With r²SCAN, we obtain for monoclinic Al2SSe2 (space group Cc) (-2% biaxial strain in the (010) plane) an a of 11.42 angstrom, a cell length b of 6.722 angstrom, a c lattice constant of 7.214 angstrom, a crystallographic density D_x of 3.421 g/cm^3, a mean nearest-neighbour (NN) spacing of 2.274 angstrom and a smallest first-neighbour distance of selenium of 2.408 angstrom. With r²SCAN, we obtain for Au3Cu5 (space group Cmmm) (at 12 GPa) an a of 7.302 angstrom, a cell length b of 7.567 angstrom, a c lattice constant of 3.757 angstrom, a crystallographic density D_x of 14.53 g/cm^3, a mean nearest-neighbour (NN) spacing of 2.583 angstrom and a smallest first-neighbour distance of gold of 2.554 angstrom. Calculations on triclinic AuZrCl6 (space group P-1) (-3% biaxial strain in the (010) plane) with r²SCAN+D3(BJ) yield an a of 5.816 angstrom, a cell length b of 6.537 angstrom, a c lattice constant of 6.418 angstrom, a crystallographic density D_x of 4.273 g/cm^3, a mean nearest-neighbour (NN) spacing of 2.407 angstrom and a smallest first-neighbour distance of gold of 2.408 angstrom. With HSE, we obtain for tetragonal InCd2AgS4 (space group I-42m) (at 6 GPa) an a of 5.747 angstrom, a c lattice constant of 11.19 angstrom, a crystallographic density D_x of 5.172 g/cm^3, a mean nearest-neighbour (NN) spacing of 2.445 angstrom, a smallest first-neighbour distance of silver of 2.489 angstrom and a maximum distance from Ag to its first-shell neighbors of 2.489 angstrom. Calculations on Nb5Mo3 (space group P4/mmm) (at 3 GPa) with r²SCAN yield an a of 3.218 angstrom, a c lattice constant of 12.95 angstrom, a crystallographic density D_x of 9.321 g/cm^3, a mean nearest-neighbour (NN) spacing of 2.761 angstrom, a smallest first-neighbour distance of molybdenum of 2.751 angstrom and a maximum distance from Mo to its first-shell neighbors of 2.790 angstrom. With r²SCAN, we obtain for tetragonal AgPtTi4 (space group P4/mmm) an a of 3.076 angstrom, a c lattice constant of 10.52 angstrom, a crystallographic density D_x of 8.246 g/cm^3 and a mean nearest-neighbour (NN) spacing of 2.768 angstrom. Calculations on tetragonal MgH2 (at 3 GPa) with r²SCAN yield an a of 4.381 angstrom, a c lattice constant of 2.958 angstrom, a crystallographic density D_x of 1.540 g/cm^3, a mean nearest-neighbour (NN) spacing of 1.887 angstrom, a smallest first-neighbour distance of magnesium of 1.887 angstrom and a maximum distance from Mg to its first-shell neighbors of 1.912 angstrom. When MgH2 (P42/mnm) at ambient pressure is measured, the density is 1.4 g/cm³. When MgH2 (rutile, P42/mnm) at ambient pressure is measured, a = 4.517, c = 3.021 Å (298 K). Calculations on monoclinic Zn3Ba2 (space group C2/m) with GGA-PBEsol yield an a of 7.497 angstrom, a cell length b of 10.37 angstrom, a c lattice constant of 4.480 angstrom, a crystallographic density D_x of 5.595 g/cm^3, a mean nearest-neighbour (NN) spacing of 2.888 angstrom and an average distance from Zn to its 3 nearest neighbors of 2.569 angstrom. With r²SCAN, we obtain for orthorhombic MoHfGe (space group Pnma) (+0.5% uniaxial strain along [010]) an a of 6.963 angstrom, a cell length b of 3.549 angstrom, a c lattice constant of 8.305 angstrom, a crystallographic density D_x of 11.23 g/cm^3, a mean nearest-neighbour (NN) spacing of 2.627 angstrom and a smallest first-neighbour distance of hafnium of 2.755 angstrom. Calculations on cubic Ta2Ca2O7 (space group Fd-3m) with r²SCAN yield an a of 10.43 angstrom, a crystallographic density D_x of 6.483 g/cm^3 and a mean nearest-neighbour (NN) spacing of 2.051 angstrom. In the lab, it shows a = 10.42 Å (pyrochlore). Calculations on tetragonal PtScY (space group P4/nmm) with r²SCAN yield an a of 4.466 angstrom, a c lattice constant of 6.980 angstrom, a crystallographic density D_x of 7.848 g/cm^3 and a mean nearest-neighbour (NN) spacing of 2.766 angstrom. With GGA-PBEsol, we obtain for In4GaPSb4 (space group R3m) an a of 4.471 angstrom, a c lattice constant of 54.90 angstrom, a crystallographic density D_x of 5.487 g/cm^3 and a mean nearest-neighbour (NN) spacing of 2.707 angstrom. With HSE06+D3, we obtain for rhombohedral CIN (space group R3m) (at 4 GPa) an a of 6.131 angstrom, a c lattice constant of 5.729 angstrom, a crystallographic density D_x of 4.085 g/cm^3, a mean nearest-neighbour (NN) spacing of 1.435 angstrom, a smallest first-neighbour distance of carbon of 1.156 angstrom and a maximum distance from C to its first-shell neighbors of 1.156 angstrom. In the lab, CIN (hexagonal, R3m) at ambient pressure shows a = 6.87, c = 6.02 Å. With HSE, we obtain for rhombohedral AuKCl2 (space group R-3m) an a of 4.982 angstrom, a c lattice constant of 21.94 angstrom, a crystallographic density D_x of 3.242 g/cm^3 and a mean nearest-neighbour (NN) spacing of 2.502 angstrom. Calculations on tetragonal AlZnRh2 (space group P4/mmm) with r²SCAN yield an a of 2.974 angstrom, a c lattice constant of 5.974 angstrom, a crystallographic density D_x of 9.371 g/cm^3 and a mean nearest-neighbour (NN) spacing of 2.570 angstrom. With r²SCAN, we obtain for orthorhombic Al2B3N5 (space group Imm2) (-2% biaxial strain in the (001) plane) an a of 2.704 angstrom, a cell length b of 13.45 angstrom, a c lattice constant of 4.053 angstrom, a crystallographic density D_x of 3.525 g/cm^3, a mean nearest-neighbour (NN) spacing of 1.624 angstrom and a smallest first-neighbour distance of aluminum of 1.816 angstrom. With r²SCAN, we obtain for tetragonal Ru2Sc3Mg (space group P4/mmm) an a of 3.242 angstrom, a c lattice constant of 10.80 angstrom, a crystallographic density D_x of 5.287 g/cm^3 and a mean nearest-neighbour (NN) spacing of 2.812 angstrom. With HSE, we obtain for rhombohedral Cd4MgTe5 (space group R3m) an a of 4.629 angstrom, a c lattice constant of 56.62 angstrom, a crystallographic density D_x of 5.272 g/cm^3, a mean nearest-neighbour (NN) spacing of 2.828 angstrom, a smallest first-neighbour distance of tellurium of 2.800 angstrom and a maximum distance from Te to its first-shell neighbors of 2.845 angstrom. With r²SCAN, we obtain for WPt3Cu2 (space group P4/mmm) an a of 2.781 angstrom, a c lattice constant of 10.92 angstrom, a crystallographic density D_x of 17.62 g/cm^3 and a mean nearest-neighbour (NN) spacing of 2.660 angstrom. With GGA-PBEsol, we obtain for Eu2FeH6 (space group Fm-3m) an a of 7.122 angstrom, a crystallographic density D_x of 6.726 g/cm^3, a mean nearest-neighbour (NN) spacing of 1.817 angstrom, a smallest first-neighbour distance of iron of 1.615 angstrom and a maximum distance from Fe to its first-shell neighbors of 1.615 angstrom. Calculations on AlTe (space group R3m) with r²SCAN+D3(BJ) yield an a of 4.078 angstrom, a c lattice constant of 26.04 angstrom, a crystallographic density D_x of 4.108 g/cm^3, a mean nearest-neighbour (NN) spacing of 2.613 angstrom and a shortest distance between aluminum and a neighbouring atom of 2.555 angstrom. Calculations on Cs2PbF2Cl2 (space group I4/mmm) with HSE yield an a of 4.926 angstrom, a c lattice constant of 17.68 angstrom, a crystallographic density D_x of 4.503 g/cm^3 and a mean nearest-neighbour (NN) spacing of 2.868 angstrom. With r²SCAN, we obtain for half-Heusler SnPdHf (+2.4% biaxial strain in the (111) plane) an a of 6.385 angstrom, a crystallographic density D_x of 10.31 g/cm^3, a mean nearest-neighbour (NN) spacing of 2.711 angstrom, a smallest first-neighbour distance of tin of 2.725 angstrom, a maximum distance from Sn to its first-shell neighbors of 2.778 angstrom and an ε_zz (z normal to the (111) plane) of -1.672 %. As measured, unstrained SnPdHf (F-43m) has a = 6.299 Å (diffraction). Calculations on orthorhombic Tl2O2ClBr (space group Pmm2) with r²SCAN+D3(BJ) yield an a of 3.736 angstrom, a cell length b of 4.188 angstrom, a c lattice constant of 8.479 angstrom, a crystallographic density D_x of 6.962 g/cm^3, a mean nearest-neighbour (NN) spacing of 2.368 angstrom and an average distance from Br to its 2 nearest neighbors of 2.728 angstrom. Calculations on wurtzite CdS (space group P63mc) with r²SCAN yield an a of 4.164 angstrom, a c lattice constant of 6.766 angstrom, a crystallographic density D_x of 4.722 g/cm^3, a mean nearest-neighbour (NN) spacing of 2.544 angstrom and an average distance from Cd to its 4 nearest neighbors of 2.546 angstrom. Experiment gives it a = 4.136, c = 6.714 Å (hexagonal, 300 K) and a density of 4.82 g/cm³ (hexagonal, 298 K). Calculations on LiIO3 (space group P63) (+1.6% biaxial strain in the (0001) plane) with r²SCAN yield an a of 5.564 angstrom, a c lattice constant of 5.123 angstrom, a crystallographic density D_x of 4.397 g/cm^3, a mean nearest-neighbour (NN) spacing of 1.866 angstrom, a smallest first-neighbour distance of iodine of 1.813 angstrom and a maximum distance from I to its first-shell neighbors of 1.813 angstrom. Experiment gives unstrained LiIO3 (P63) a = 5.481 Å. Experiment gives unstrained LiIO3 (point group 6, P63) a density of 4.5 g/cm³. Calculations on orthorhombic Al4CO4 (space group Cmc21) (+2.25% uniaxial strain along [001]) with HSE yield an a of 5.707 angstrom, a cell length b of 8.482 angstrom, a c lattice constant of 9.301 angstrom, a crystallographic density D_x of 2.714 g/cm^3, a mean nearest-neighbour (NN) spacing of 1.802 angstrom and a smallest first-neighbour distance of carbon of 1.909 angstrom. Measurements on Al4CO4 (Cmc21) find a = 5.76, b = 8.537, c = 9.121 Å (diffraction, on the paper's own axes). With r²SCAN+rVV10, we obtain for rhombohedral GeBi2Te4 (space group R-3m) an a of 4.333 angstrom, a c lattice constant of 41.97 angstrom, a crystallographic density D_x of 7.306 g/cm^3, a mean nearest-neighbour (NN) spacing of 3.026 angstrom, a smallest first-neighbour distance of tellurium of 2.997 angstrom and a maximum distance from Te to its first-shell neighbors of 3.260 angstrom. When GeBi2Te4 (R-3m) is measured, a = 4.323 Å (trigonal) and the density is 7.512 g/cm³ (trigonal, calculated from X-ray cell). With HSE, we obtain for trigonal GaInSc2O6 (space group P-3m1) (at 6 GPa) an a of 3.332 angstrom, a c lattice constant of 12.22 angstrom, a crystallographic density D_x of 5.236 g/cm^3, a mean nearest-neighbour (NN) spacing of 2.038 angstrom, a smallest first-neighbour distance of oxygen of 1.924 angstrom and a maximum distance from O to its first-shell neighbors of 2.185 angstrom. Calculations on orthorhombic SnSi3 (space group Imm2) (-0.8% uniaxial strain along [001]) with HSE yield an a of 4.036 angstrom, a cell length b of 13.27 angstrom, a c lattice constant of 6.928 angstrom, a crystallographic density D_x of 3.634 g/cm^3, a mean nearest-neighbour (NN) spacing of 2.413 angstrom and a smallest first-neighbour distance of silicon of 2.371 angstrom. With HSE, we obtain for tetragonal Zn4MgSSe4 (space group I-4m2) (+2% uniaxial strain along [001]) an a of 3.992 angstrom, a c lattice constant of 29.13 angstrom, a crystallographic density D_x of 4.534 g/cm^3, a mean nearest-neighbour (NN) spacing of 2.455 angstrom, a smallest first-neighbour distance of selenium of 2.469 angstrom and a maximum distance from Se to its first-shell neighbors of 2.559 angstrom. Calculations on Bi2Te2Se (space group P21/m) with r²SCAN yield an a of 6.427 angstrom, a cell length b of 4.383 angstrom, a c lattice constant of 12.33 angstrom, a crystallographic density D_x of 7.321 g/cm^3, a mean nearest-neighbour (NN) spacing of 2.907 angstrom and an angle between the a and c axes of the conventional cell of 100.8 deg. Measurements on Bi2Te2Se (kawazulite, R-3m) find a density of 8.08 g/cm³ (calculated from X-ray cell).